Simulation summary

Compound	Space group	System	Functional	Remark	Highest-frequency Γ mode without LO–TO splitting [cm⁻¹]	lab value
MnFe2Co3	P4/mmm	+2.4% biaxial strain in the (110) plane	DFT-r2SCAN	without LO-TO splitting	306	-
tetragonal TaTi2Sb	P4/mmm	-	PET-OMAD-S (machine-learned potential)	without LO-TO splitting	232	-
Hf2PdAg3	P4mm	-	DFT-PBEsol	without LO-TO splitting	173	-
orthorhombic bismuth niobate	Cmc2_1	-	DFT-r2SCAN	without LO-TO splitting	877	BiNbO4 (Pnna): highest zone-centre phonon = 894 cm⁻¹ (powder, Raman scattering at room temperature)
2H-silver aluminum oxide	-	-	PBEsol+D3(BJ)	without LO-TO splitting	800	AgAlO2 (3-layer polytype, R-3m): highest zone-centre phonon = 711 cm⁻¹ (powder, Raman)
SrLaZn3In	P3m1	-	MACE-MPA-0 (machine-learned potential)	without LO-TO splitting	156	-
hexagonal AuAgK6O2	P-6m2	-	AM05	without LO-TO splitting	377	-
tetragonal Ru2HfB2	I4/mmm	external pressure of 12 GPa	DFT-HSE06	without LO-TO splitting	507	-